Ca16ScAl23O52 in I-4, #82 was studied in DFT-r2SCAN, where its formation energy per atom equals -3.28 eV/atom.

Within r2SCAN+rVV10, HgIn4Te2Se in P2/m, #10 is found to have a shear elastic modulus of 15 GPa and an elastic modulus of 41 GPa.

Ti7Co16Ge8Bi in Fm-3m was studied in r2SCAN, harmonic, where its lowest zone-center optical phonon frequency from r2SCAN (imaginary modes shown as negative) equals 101 cm^-1, its highest q = 0 phonon frequency from the analytic part of the r2SCAN dynamical matrix equals 307 cm^-1, its DFT (r2SCAN) frequency of the lowest-lying period-doubling lattice mode (imaginary taken as negative) equals 68 cm^-1, its r2SCAN most negative phonon frequency (0 if no imaginary modes) equals 0 cm^-1, its highest phonon frequency calculated with r2SCAN equals 308 cm^-1 and its mean phonon wavenumber at the r²SCAN level equals 199 cm^-1.

InMo4O6 in P4/mbm, #127 was studied in DFT-r2SCAN, where its volume equals 12.2 Å^3/atom.

Cu2SnSeS2 in Cmc21, #36 was studied in DFT-HSE06, where its computed energy band gap equals 0.60 eV.

Within DFT-HSE06, Ag2Te4O11 in P-1, #2 is found to have an assured conduction-band density of states effective mass at the HSE06 level of 1.00 m_e and a minimum direct CB1–CB2 splitting near the CBM (HSE06, up to 5 eV) of 0.81 eV.

Within DFT-r2SCAN, the Nb3GaC2 (10-12) surface in P63/mmc, #194 is found to have a WF of 3.54 eV.

Rb16Li7CuAl8H48 in C2/m, #12 was studied in DFT-r2SCAN, where its ε∞ (r2SCAN) equals 3.03.

Within DFT-r2SCAN, the CuGe2As3 (101) surface in Cc, #9 (remark: on the second side of (101), next to As and Ge) is found to have a H2 dissociated-state energy with the fragments next to each other (r2SCAN meta-GGA) of -0.97 eV.

trirutile CoTa2O6 was studied in r2SCAN+U, where its volume equals 11.5 Å^3/atom. Experiment gives CoTa2O6 (P42/mnm) a volume of 11.43 Å³/atom (diffraction).

Within DFT-HSE06, ZnAlAsSe in R3m is found to have a valence-band Nv*K* at the HSE06 level of 1.1, a HSE06 hole effective mass along the lightest direction of 0.38 m_e, a HSE06 hole effective mass along the heaviest direction of 1.56 m_e, a HSE06 minimum direct VB1–VB2 splitting near the VBM of 0.08 eV, an assured hole complexity factor calculated with the HSE06 hybrid functional of 1.1 and an assured DOS mass md* for holes from HSE06 of 0.53 m_e.

V2MoRe in Fm-3m, #225 was studied in DFT-r2SCAN, where its formation energy per atom equals -0.33 eV/atom.

Ag5Se3 in P-1, #2 was studied in r2SCAN+rVV10, where its mass density equals 7.67 g/cm3, its E_hull (compound itself excluded from the hull) equals 56 meV atom⁻¹, its E_coh per atom equals 3.06 eV/atom and its density of states at the Fermi level equals 0.31 per eV per atom.

Within DFT-r2SCAN, the Ti3ON (01-12) surface in R3c, #161 is found to have a surface energy of 2.00 J m⁻².

Within HSE06 without dispersion (on r2SCAN+rVV10's structures), 1T-VSe2 in P-3m1 (scheme: MBD-FI, parts: layers) is found to have an E_exf (HSE06, no dispersion) of -3.1 meV Å⁻².

Within r2SCAN+rVV10, Zn5TeS4 in I-4m2 is found to have a net magnetization of 0.00 μB/atom.

Within DFT-r2SCAN, AgHg2InSe4 in Cm, #8 is found to have a computed energy band gap of 0.00 eV.

ordered spinel LiAl5O8 was studied in DFT-HSE06, where its volume equals 8.8 Å^3/atom.

BaIr2Si2 in P21/c was studied in DFT-r2SCAN, where its mass density equals 9.33 g/cm3, its E_hull (compound itself excluded from the hull) equals -125 meV atom⁻¹, its E_coh per atom equals 6.08 eV/atom and its density of states at the Fermi level equals 0.31 per eV per atom.

Within r2SCAN+rVV10, BaMg2Pt in Cmcm, #63 is found to have a formation energy per atom of -0.59 eV/atom.

Within r2SCAN+rVV10, SrZn2O3 in Immm, #71 is found to have a shear elastic modulus of 63 GPa and an elastic modulus of 164 GPa.

Within DFT-r2SCAN, Ag2CdSiO4 in I-4 is found to have a volume of 13.3 Å^3/atom.

the chalcopyrite ZnSnAs2 (110) surface was studied in r2SCAN+rVV10, where its ionization potential equals 5.08 eV.

Within DFT-HSE06, LiPa3O8 in Pm-3m, #221 is found to have a computed smallest direct gap of 4.28 eV.

Within a search for other structures (r2SCAN+rVV10, from learned potentials' guesses), Zr5Ge2Te2 in Cmce, #64 is found to have an energy of the lowest-lying other polymorph found by crystal structure prediction with respect to the given structure of -1 meV atom⁻¹.

Hf3ZrC2 in R-3m, #166 was studied in r2SCAN+rVV10, where its mass density equals 10.98 g/cm3, its E_hull (compound itself excluded from the hull) equals 46 meV atom⁻¹, its E_coh per atom equals 7.66 eV/atom and its density of states at the Fermi level equals 0.54 per eV per atom.

The (110) surface of chalcopyrite MgSiN2 in I-42d was studied in DFT-r2SCAN, where its surface energy equals 2.26 J m⁻².

La2Ni7Al3 in P2/m was studied in r2SCAN+rVV10, where its mass density equals 7.07 g/cm3, its E_hull (compound itself excluded from the hull) equals 37 meV atom⁻¹, its E_coh per atom equals 4.95 eV/atom and its density of states at the Fermi level equals 0.66 per eV per atom.

Within B3LYP, Al26BP27 in F-43m, #216 is found to have a computed energy band gap of 2.93 eV.

The (231) surface of MoIn3Al8Sb12 in P1 was studied in DFT-r2SCAN (remark: may be polar), where its surface energy equals 0.57 J m⁻².

CaNi3 in R-3m, #166 was studied in DFT-r2SCAN, where its Wulff-shape surface energy Σγ_hkl A_hkl/ΣA_hkl equals 1.44 J m⁻², its relative area of the most exposed facet family in the Wulff construction equals 25 %, its degree of flatness of the equilibrium particle shape equals 1.11, its equilibrium crystal shape (ECS) elongation equals 1, its sphericity of the equilibrium crystal shape equals 0.95 and its formation energy of a 5-nanometer particle equals 0.046 eV/atom.

Sr2NbMoO6 in C2/m, #12 was studied in r2SCAN+U, where its equilibrium crystal shape (ECS) elongation equals 1.009, its degree of flatness of the equilibrium particle shape equals 1.06, its relative area of the most exposed facet family in the Wulff construction equals 26 %, its Wulff-shape surface energy Σγ_hkl A_hkl/ΣA_hkl equals 1.38 J m⁻², its formation energy of a 5-nanometer particle equals -2.881 eV/atom and its sphericity of the equilibrium crystal shape equals 0.94.